Calculated properties

A15 V3Ge (Pm-3n) by vdW-DF3-opt2 -> V/N 13 Å³ per atom; vs observed: volume 13.61 Å³/atom (diffraction)
D022 VPt3 (I4/mmm) by DFT (PBE) -> V/N 15 Å³ per atom; vs observed: volume 14.58 Å³/atom (diffraction)
cubic perovskite rubidium cobalt fluoride by PBE+D3 -> V/N 14 Å³ per atom
B2 TiOs (Pm-3m) by DFT (PBE) -> V/N 15 Å³ per atom; vs observed: volume 14.61 Å³/atom (diffraction)
monoclinic tungsten dioxide by revPBE -> V/N 11 Å³ per atom; vs observed: volume 11.09 Å³/atom (diffraction)
Sr2SnSe5 (P2_12_12) by rev-vdW-DF2 -> V/N 27 Å³ per atom; vs observed: volume 26.99 Å³/atom (293 K, diffraction)
C15 ScIr2 (Fd-3m) by MS2 -> V/N 16 Å³ per atom; vs observed: volume 16.53 Å³/atom (diffraction)
Bi2Hg3S2Cl8 (C2/m) by r2SCAN meta-GGA -> V/N 27 Å³ per atom; vs observed: volume 26.40 Å³/atom (293 K, diffraction)
Zr2Ag (I4/mmm) by OFR2 -> V/N 21 Å³ per atom; vs observed: volume 21.08 Å³/atom (diffraction)
zinc-blende cadmium telluride by revTPSS -> V/N 35 Å³ per atom; vs observed: volume 34.01 Å³/atom (diffraction)
CaFeSi2O6 (C2/c) by r2SCAN+rVV10 -> V/N 11 Å³ per atom; vs observed: volume 11.25 Å³/atom (diffraction)
hexagonal sodium antimonide by vdW-DF-cx -> V/N 30 Å³ per atom; vs observed: volume 29.48 Å³/atom (diffraction)